First-principles data

- monoclinic Sc$_4$Se$_5$S (Pm, #6): DD-RSH-CAM theoretical direct band gap 2.219 eV
- CrB-type YGe (Cmcm), +3.6% shear strain between [010] and [100]: HSE06 hybrid DFT wavenumber of the lowest-lying optical phonon at the Brillouin zone centre (negative if imaginary) 109.4 cm-1
- Cl (Cmce), at 8 GPa: BLYP+D3 volume per atom 21.1 A^3/atom; vs measured: Cl (Cmce) at ambient pressure: volume 28.86 Å³/atom (113 K, diffraction)
- rhombohedral Al$_4$InN$_4$Sb (R3m, #160): GGA-PBEsol formation energy -0.77 eV atom⁻¹
- PtCoO2 (R-3m), +1.5% shear strain between [0001] and [11-20]: GGA-PBEsol electron-phonon coupling constant λ 0.075, mean free path of electrons at 300 K 55.30 nm
- CdZn2SeTe2 (P2), +2.4% uniaxial strain along [010], other dimensions held: HSE06 hybrid DFT theoretical direct band gap 1.051 eV, strain-induced change in total energy 4.231 meV atom⁻¹, stress along the uniaxial loading direction (positive for tension) 2.146 GPa
- tetragonal SnTe$_3$ (P4/mmm, #123): AM05 (remark: doubtful: the k-mesh, or the interpolation on it, may be too coarse) density of states within about 0.2 eV of the Fermi energy 0.483 states/eV per atom, mean carrier speed at the Fermi energy 10.01 10⁵ m/s
- cubic AlCoVLi (F$\bar{4}$3m, #216): TASK average electron effective mass 0.50 m_e
- tetragonal Cu$_4$Zr$_6$TiSc (I4mm, #107), +1.2% biaxial strain in the (001) plane: SevenNet-l3i5 (machine-learned potential) strain-induced change in total energy 1.184 meV atom⁻¹, ⟨σ$_∥$⟩ (tension positive) 0.819 GPa
- tetragonal Cs$_2$SeI$_4$ (I4/mmm, #139), -1.5% biaxial strain in the (001) plane: PET-OMAD-S+D3(BJ) (machine-learned potential) volume per atom 43.6 A^3/atom
- monoclinic Au$_2$Ag$_2$CsRbP$_2$ (C2, #5): r2SCAN+D3(BJ)-ATM volume per atom 31.5 A^3/atom
- Rb2H2Te (C2/c): r2SCAN+D3(BJ)-ATM formation energy -0.75 eV atom⁻¹
- triclinic Zn$_3$MgGe$_4$As$_8$ (P1, #1): HSE06 hybrid DFT volume per atom 23.3 A^3/atom
- tetragonal In$_4$N$_2$PAs (I$\bar{4}$, #82), +3% biaxial strain in the (001) plane: r2SCAN+rVV10 volume per atom 20.7 A^3/atom
- tetragonal Pb$_4$SeTe$_3$ (P4/mmm, #123), -1.5% biaxial strain in the (110) plane: GFN1-xTB (tight binding) volume per atom 28.3 A^3/atom
- hcp Cd, -1.5% uniaxial strain along [11-20]: r2SCAN meta-GGA (remark: without LO-TO splitting) highest phonon wavenumber at q = 0 (without LO–TO splitting) 87 cm-1